Simulation summary

Task: estimate the HSE06 result for CoPt3Ni3 in Imm2.
Answer: average volume per atom 13.4 Å^3/atom

Q: What does PBEsol give for HfZr3GaSi in C2?
A: The average volume per atom is 19.1 Å^3/atom.

Task: estimate the r2SCAN result for HfSiGe5C7 in Cm.
Answer: average volume per atom 12.3 Å^3/atom

Q: What does HSE06 give for CdSnS2 in P63mc?
A: The average volume per atom is 26.7 Å^3/atom.

Task: estimate the SevenNet-l3i5 (machine-learned potential) result for K2AsOF5 in I4mm.
Answer: average volume per atom 16.9 Å^3/atom

Q: What does MACE-MPA-0 (machine-learned potential) give for CsCdTlCl6 in P312?
A: The average volume per atom is 37.3 Å^3/atom.

Q: What does r2SCAN give for PbSi2Ge3 in C2221?
A: The average volume per atom is 24.1 Å^3/atom.

Task: estimate the PBEsol result for Zr2Sn in P63/mmc.
Answer: average volume per atom 21.4 Å^3/atom

Task: estimate the r2SCAN result for BeZn2SeTe2 in P3m1.
Answer: average volume per atom 24.6 Å^3/atom

Q: What does r2SCAN give for hexagonal diterbium trioxide?
A: The average volume per atom is 14.0 Å^3/atom.
In the lab, Tb2O3 (C2/m) shows a volume of 14.19 Å³/atom (diffraction).

Q: What does r2SCAN give for Mn in Pm-3n?
A: The average volume per atom is 10.5 Å^3/atom.
As measured, Mn (I-43m) has a volume of 12.21 Å³/atom (298 K, diffraction).

Q: What does PET-OMat-S+D3(BJ) (machine-learned potential) give for InGaAl2P2As2 in Cm?
A: The average volume per atom is 22.7 Å^3/atom.

Task: estimate the PET-OMat-S (machine-learned potential) result for V6WMn in P4/mmm.
Answer: average volume per atom 13.4 Å^3/atom

Task: estimate the PBEsol result for LaPdAg2In4 in R-3m.
Answer: average volume per atom 21.7 Å^3/atom

Q: What does PBEsol give for MoPd6Zn in P4/mmm?
A: The average volume per atom is 14.4 Å^3/atom.

Task: estimate the HSE06 result for HfZr2PtAuNiAl3 in Imm2.
Answer: average volume per atom 17.2 Å^3/atom

Task: estimate the r2SCAN result for HoPd2Si2 in I4/mmm.
Answer: average volume per atom 16.9 Å^3/atom
Measurements on HoPd2Si2 (I4/mmm) find a volume of 17.34 Å³/atom (diffraction).

Q: What does Stillinger-Weber (force field) give for Cd2Zn3SSe4 in C2?
A: The average volume per atom is 24.1 Å^3/atom.

Task: estimate the PBEsol result for C15 TiCo2.
Answer: average volume per atom 11.8 Å^3/atom
In the lab, it shows a volume of 12.55 Å³/atom (diffraction).

Task: estimate the r2SCAN+D4 result for Sr6AlGaO2 in Fm-3m.
Answer: average volume per atom 27.0 Å^3/atom

Q: What does SevenNet-0 (machine-learned potential) give for ordered SrMg0.5Zn0.5 in R3m?
A: The average volume per atom is 38.7 Å^3/atom.

Task: estimate the PET-OMat-S (machine-learned potential) result for PtCdAg3 in Cm.
Answer: average volume per atom 17.8 Å^3/atom

Q: What does PET-OMat-S (machine-learned potential) give for Sc2Ag3 in I4/mmm?
A: The average volume per atom is 19.6 Å^3/atom.

Task: estimate the MACE-MPA-0 (machine-learned potential) result for PbAl2TiO6 in C2/c.
Answer: average volume per atom 13.9 Å^3/atom